First-principles data

crystal & space group & functional & remark & atomic volume [Å³/atom] & measured \\
\hline
CuRb$_2$S$_4$Ta & Fddd, No. 70 & DFT-PBEsol & - & 27 & volume = 28.19 Å³/atom (diffraction) \\
C$_2$Hf$_4$MoN$_4$Nb & P1, No. 1 & DFT-HSE06 & - & 11 & - \\
FeHf$_4$Si & P4/mcc, No. 124 & DFT-PBEsol & - & 18 & - \\
CdZn2Se3 & Cc & DFT-PBEsol & - & 24 & - \\
manganese monogermanide & P6/mmm, No. 191 & DFT-PBEsol & - & 14 & - \\
Ga2GeO5 & Cmcm & MACE-MPA-0+D3(BJ) (machine-learned potential) & - & 11 & - \\
CdHg2SeTe2 & Imm2 & DFT-r2SCAN & - & 33 & - \\
BiGaSn & I4mm, No. 107 & DFT-PBEsol & - & 25 & - \\
HfPd2 & I4/mmm & DFT-PBEsol & doubtful: it relaxed to a cell whose proportions differ from the given one's by over 8% & 17 & - \\
AlCo$_3$Cu$_2$Ni$_6$ & Immm, No. 71 & EAM (force field) & - & 11 & - \\
Ag2Al & C2/m & DFT-r2SCAN & - & 17 & - \\
Bi$_2$CuPt & P-3m1, No. 164 & SOGGA & - & 21 & - \\
gold dichloride & Cmce, No. 64 & vdW-DF3-opt2 & - & 25 & AuCl2 (P-1): volume = 25.38 Å³/atom (diffraction) \\
O$_6$TaTi$_2$ & P-31m, No. 162 & SevenNet-0 (machine-learned potential) & - & 11 & - \\
Al$_2$Co$_3$GaIn & C2/m, No. 12 & SevenNet-l3i5 (machine-learned potential) & - & 14 & - \\
molybdenum diarsenide & Cmc2$_1$, No. 36 & DFT-PBEsol & - & 17 & MoAs2 (C2): volume = 16.77 Å³/atom (diffraction) \\
Cu$_2$Y$_3$ & Cmmm, No. 65 & DFT-PBEsol & - & 23 & - \\
Ag$_7$PtZn & Imm2, No. 44 & HISS & - & 17 & - \\
AgBa$_2$O$_6$Sb & I4/m, No. 87 & DFT (LDA) & - & 14 & - \\
Ni$_6$Se$_2$Sn & I4mm, No. 107 & DFT-r2SCAN & - & 14 & - \\
Rh$_7$Si & Pmm2, No. 25 & DFT-PBEsol & - & 13 & - \\
MgAlGaO4 & Cm & DFT-PBEsol & - & 10 & - \\
CdPb$_3$SnTe$_5$ & Cm, No. 8 & PET-OMat-S (machine-learned potential) & - & 34 & - \\
Tl2LiAgBr2Cl2 & Pmm2 & DFT-HSE06 & - & 29 & - \\
Cu$_5$Ta & P4/mmm, No. 123 & MACE-MPA-0 (machine-learned potential) & doubtful: it relaxed to a cell whose proportions differ from the given one's by over 8% & 13 & - \\
Sn5S8Se2 & C2/m & r2SCAN+D3(BJ)-ATM & - & 24 & - \\
potassium manganate(VII) & Pnma, No. 62 & DFT-HSE06 & - & 17 & volume = 16.20 Å³/atom (diffraction) \\
Zr2Si2TeS & P4mm & DFT-r2SCAN & - & 20 & - \\
O$_3$SbSr & R3, No. 146 & MACE-MPA-0+D3(BJ) (machine-learned potential) & - & 16 & - \\
Ge$_6$ScSi$_6$Y$_3$ & Cm, No. 8 & PET-OMat-S (machine-learned potential) & - & 19 & - \\
Hf$_3$Ir & Pm-3n, No. 223 & DFT-r2SCAN & - & 19 & - \\
HfNiGa & P-62m & DFT-PBEsol & - & 15 & - \\